Compound & Symmetry & System & Theory & Remark & Result & expt. \\
\hline
MgS (magnesium sulfide) & P6$_{3}$mc & initial space group P63mc & r2SCAN & - & wavenumber of the lowest-lying optical phonon at the Brillouin zone centre (negative if imaginary) 65.42 cm⁻¹; one-third of the trace of the high-frequency dielectric tensor 3.760; orientationally averaged refractive index in the long-wavelength limit 1.939; birefringence (n$_{e}$ − n$_{o}$) 0.011 & MgS (B1, Fm-3m): refractive index = 2.271 (at 589 nm); MgS (rock-salt, Fm-3m): electronic permittivity = 5.11 \\
Ta$_{3}$FeCo$_{7}$Sn & R3m & at a pressure of 3 GPa & SCAN+rVV10 & - & DOS within ~0.4 eV of E$_{F}$ 1.002 states/eV per atom; spin polarization around the Fermi energy -16.59 %; highest spin magnetic moment among all atomic sites 2.079 μ_B & - \\
Zr$_{4}$Ir$_{4}$Si$_{3}$Ge & Pm & [100] axis strained by -4.5%, remaining dimensions unchanged & r2SCAN+SOC & - & DOS within ~0.4 eV of E$_{F}$ 0.505 states/eV per atom & - \\
WTe$_{2}$ (tungsten ditelluride) & P-6m2 & ε$_{biax}$ = -1.5% in the (0001) plane, all other strains zero & GLLB-SC & - & directionally averaged hole effective mass (harmonic mean) 0.616 m0 & - \\
Rh2Cu2Zn & R-3m & - & PET-OMat-S (machine-learned potential) & - & E$_{f}$ 0.0 eV atom⁻¹ & - \\
Li$_{2}$MgY$_{3}$S$_{6}$ & C2/m & - & HSEsol & - & DOS within ~0.4 eV of E$_{F}$ 0.205 states/eV per atom & - \\
IrRhNi$_{4}$Al$_{6}$ & I4mm & - & optB88-vdW & - & DOS within ~0.4 eV of E$_{F}$ 0.453 states/eV per atom & - \\
Zr$_{2}$VW$_{3}$ & P4/mmm & - & MACE-MPA-0 (machine-learned potential) & without LO-TO splitting & top zone-centre optical mode 211 cm⁻¹ & - \\
LaFeAl$_{4}$ & Pmma & - & HSE06 & doubtful: it includes the strain energy of another functional's geometry & E$_{f}$ -0.3 eV atom⁻¹ & - \\
Ni6In & R-3 & - & HSEsol & - & DOS within ~0.2 eV of E$_{F}$ 0.326 states/eV per atom; spin polarization around the Fermi energy -22.90 %; highest spin magnetic moment among all atomic sites 0.862 μ_B & - \\
La$_{2}$YCu$_{3}$O$_{6}$ & C2/m & - & r2SCAN & - & E$_{f}$ -2.6 eV atom⁻¹ & - \\
wurtzite copper hydride & - & (0001) biaxial strain, ε = -2.4% & TPSS & - & directionally averaged hole effective mass (harmonic mean) 0.506 m0 & - \\
PbZnSe$_{2}$ & Pmmn & - & HSE06 & doubtful: the k-points may have missed a band edge, or a crossing of bands & computed direct gap E$_{g}$,dir 1.173 eV & - \\
AuAsO4 & C2/c & - & HSE06 & - & volume 16 Å³ per atom & - \\
C$_{22}$H$_{18}$N$_{4}$O$_{6}$S$_{2}$ & P2$_{1}$/c & - & rVV10 & doubtful & directionally averaged hole effective mass (harmonic mean) 3.662 m0 & - \\
CuFe$_{8}$Pt & Cmmm & - & PBEsol & - & E$_{f}$ 0.0 eV atom⁻¹ & - \\
KNbSe$_{2}$ & P6$_{3}$/mmc & - & HSE06 & - & computed direct gap E$_{g}$,dir 1.422 eV & - \\
Pb$_{4}$SiC$_{3}$ & P-6m2 & - & r2SCAN+rVV10 & - & DOS within ~0.2 eV of E$_{F}$ 0.413 states/eV per atom & - \\
C14H14Cl2ZnN2O & P-1 & on the lattice of C14H14Cl2HgN2O & rVV10 & doubtful & directionally averaged hole effective mass (harmonic mean) 2.264 m0 & - \\
GaAl$_{3}$P$_{2}$As$_{2}$ & Cmm2 & - & GFN1-xTB (tight binding) & - & volume 22 Å³ per atom & - \\
FeCo4Ni3 & Pmm2 & - & r2SCAN & - & E$_{f}$ 0.0 eV atom⁻¹ & - \\
C2H2N6O4 & P21/c & - & SevenNet-0+D3(BJ) (machine-learned potential) & doubtful: it relaxed to a cell whose proportions differ from the given one's by over 8% & volume 12 Å³ per atom & volume = 11.47 Å³/atom (293 K, diffraction) \\
Ni3Pt4Cu & P4/mmm & - & r2SCAN & - & bulk modulus K 228 GPa & - \\
BiInNa₂I₆ & R3, No. 146 & +0.5% biaxial strain in the (0001) plane & PBEsol & - & volume 41 Å³ per atom & - \\
Ti$_{4}$PdCu & Cmmm & - & revTPSS & - & computed VBM–CBM gap 0.0 eV & - \\
Zr$_{3}$Pd$_{2}$NiAl$_{3}$ & P-62m & +0.5% axial strain in the [11-20] direction & SevenNet-0 (machine-learned potential) & doubtful: it relaxed to a cell whose proportions differ from the given one's by over 8% & strain-induced change in total energy 0.029 meV atom⁻¹; σ$_{uniaxial}$ (tensile > 0) 0.122 GPa & - \\
CoPt2Pd3 & R32 & - & HSE06 & - & volume 15 Å³ per atom & - \\
Zr$_{2}$PdAuGa$_{2}$ & P3m1 & P3m1 ordering, 25% unlike pairs & HSE06 & doubtful: it includes the strain energy of another functional's geometry & energy per atom referenced to the P-3m1-ordered phase with 25% unlike pairs -4.310 meV atom⁻¹ & - \\
Sc$_{4}$Pd$_{3}$In & R-3m & - & PBEsol & - & computed VBM–CBM gap 0.0 eV & - \\
PtCuAl2 & Cmme & - & PET-OMat-S (machine-learned potential) & - & volume 14 Å³ per atom & - \\
InAu$_{2}$Sb & P4/mmm & [100] axis strained by +1%, remaining dimensions unchanged & PBEsol & - & DOS within ~0.2 eV of E$_{F}$ 0.399 states/eV per atom; mean Fermi velocity ⟨v$_{F}$⟩ 10.58 10⁵ m/s; strain-induced change in total energy 0.877 meV atom⁻¹; σ$_{uniaxial}$ (tensile > 0) 1.164 GPa & - \\
MgCd$_{2}$ZnSe$_{4}$ & P-42m & - & HSE06 & - & computed direct gap E$_{g}$,dir 2.123 eV; directionally averaged hole effective mass (harmonic mean) 0.351 m0 & - \\